First-principles data

Crystal & Symmetry & System & Functional & Remark & Result & experiment \\
\hline
SrCoAsO2 & P4/mmm & - & revPBE & - & net moment 0.4 μB/atom & - \\
Al3Co & Imm2 & - & revTPSS & doubtful: it includes the strain energy of another functional's geometry & energy of formation -0.2 eV/atom & Al3Co (phase not stated): formation enthalpy -36.4 kcal/mol (298 K) \\
VAg3 & Pm-3m & -1% [111] uniaxial strain & DFT (LDA) & - & computed band gap 0.0 eV & - \\
GeCSi2O8 & P3 & - & DFT-PBE & - & lattice constant a 4.811 Å; lattice constant c 8.429 Å; density 2.642 g/cm³; mean distance to the nearest neighbour 1.532 Å; shortest distance from Si to its first shell of neighbours 1.610 Å; longest distance from Si to its first shell of neighbours 1.625 Å & - \\
aluminum orthotantalate & P2/c & - & DFT (r2SCAN) & doubtful: it includes the strain energy of another functional's geometry & energy relative to the P-4m2 structure -227.8 meV/atom & - \\
1T-hafnium(IV) sulfide & - & -0.5% (0001) biaxial strain & PBE+D3(BJ) & - & strain normal to the (0001) plane 0.193 % & - \\
HfZr2S6 & P-3m1 & shear strain of +0.75% between the [1-100] and [11-20] directions & HSE06@PBE & - & computed smallest direct gap 2.648 eV & - \\
lanthanum polyphosphate & C2221 & - & DFT (r2SCAN) & doubtful & mean electron mass 7.19 m_e & - \\
TiTa6 & R-3 & - & DFT-PBEsol & - & density of states within about 0.2 eV of the Fermi level 1.516 states/eV per atom & - \\
InGaSSe & - & nanosheet, +1.2% in-plane uniaxial strain perpendicular to the shortest lattice vector & PBEsol+D3(BJ) & doubtful & ionization energy 6.0 eV & - \\
27R-carborundum & R3m & -1.6% [11-20] uniaxial strain & Vashishta (force field) & - & energy relative to the unstrained cell 2.805 meV/atom; uniaxial stress, positive in tension -5.474 GPa & - \\
GeS2 & P42/nmc & - & GW (G₀W₀@PBE) & - & computed band gap 2.2 eV & GeS2 (phase not stated): band gap 3.4 eV \\
Pt2S2SeTe & C2/m & - & DFT (LDA) & doubtful: it includes the strain energy of another functional's geometry & energy of formation -0.4 eV/atom & - \\
zinc monosulfide & P63/mmc & - & r²SCAN+D3(BJ) & - & energy of formation -0.7 eV/atom & ZnS (zincblende, F-43m): formation enthalpy -206 kJ/mol (298.15 K) \\
ordered Si0.5Sn0.5 & Pm-3m & - & SevenNet-l3i5 (machine-learned potential) & - & volume 21 Å³/atom & - \\
ZrVCSn & P3m1 & - & DFT-PBEsol & - & density 6.050 g/cm³; mean distance to the nearest neighbour 2.169 Å; lattice constant a 3.264 Å; lattice constant c 8.118 Å; mean distance from the Zr site to its 4 nearest neighbours 2.926 Å & - \\
M-yttrium orthotantalate & C2/c & - & HSE03 & - & computed smallest direct gap 5.555 eV & band gap 5.0 eV (transmittance) \\
SnNb2Se6 & - & nanosheet & DFT-PBEsol & - & energy of formation -0.6 eV/atom & - \\
PbSi4C5 & R3m & +2.4% (0001) biaxial strain & GFN1-xTB (tight binding) & - & volume 13 Å³/atom & - \\
ordered Si0.5Ge0.5 & Ama2 & +1.6% [100] uniaxial strain & DFT (r2SCAN) & - & lowest optical phonon at the zone centre (negative if imaginary) 80.77 cm⁻¹ & - \\
HfTa2NbO8 & Imm2 & -3% [010] uniaxial strain & DFT (r2SCAN) & - & volume 12 Å³/atom & - \\
Rb3Lu2P3 & R-3m & - & revPBE & - & density of states within about 0.2 eV of the Fermi level 0.459 states/eV per atom & - \\
rutile germanium(IV) oxide & - & - & DFT (LDA) & - & volume 9 Å³/atom & volume 9.22 Å³/atom (diffraction) \\
Ga5AlP6 & P3m1 & +1% [1-100] uniaxial strain, lateral dimensions fixed & HSE06@PBE & - & computed band gap 2.0 eV & - \\
RuPd3 & P-6m2 & under 2 GPa & DFT (LDA) & - & lattice constant a 2.681 Å; lattice constant c 17.68 Å; density 12.68 g/cm³; mean distance to the nearest neighbour 2.662 Å; mean distance from the Ru site to its 12 nearest neighbours 2.671 Å & - \\
Hf5S6Se4 & Cm & -3% biaxial strain in the (001) plane & rev-vdW-DF2 & doubtful: the gap is so narrow that the bands may be inverted & hole mass (harmonic mean over directions) 0.263 m_e & - \\
LiAgSn2 & P-3m1 & under 2 GPa & revTPSS & - & density of states within about 0.2 eV of the Fermi level 0.373 states/eV per atom; mean Fermi velocity 10.02 10⁵ m/s & - \\
KBe2BO3F2 & R32 & under 5 GPa & DFT-PBEsol & - & lowest optical phonon at the zone centre (negative if imaginary) 111.9 cm⁻¹; mean electronic relative permittivity 2.456; long-wavelength refractive index (mean over directions) 1.567; birefringence (extraordinary less ordinary index) -0.082 & KBe2BO3F2 (R32) at ambient pressure: refractive index 1.41 (at 400 nm, along c), size of the birefringence 0.088 (at 400 nm, optically negative) \\
Mg2SnSiO6 & R3 & - & DFT-PBE & - & lowest optical phonon at the zone centre (negative if imaginary) 187.9 cm⁻¹ & - \\
HfMoTi2O8 & Cmmm & - & DFT (r2SCAN) & - & energy of formation -3.1 eV/atom & - \\
Hf3In2Ga3 & P-6m2 & - & PET-OMat-S (machine-learned potential) & - & volume 21 Å³/atom & - \\
ZnAl & Cm & - & DFT-PBE & - & shortest distance from Zn to its first shell of neighbours 2.794 Å; longest distance from Zn to its first shell of neighbours 2.867 Å & - \\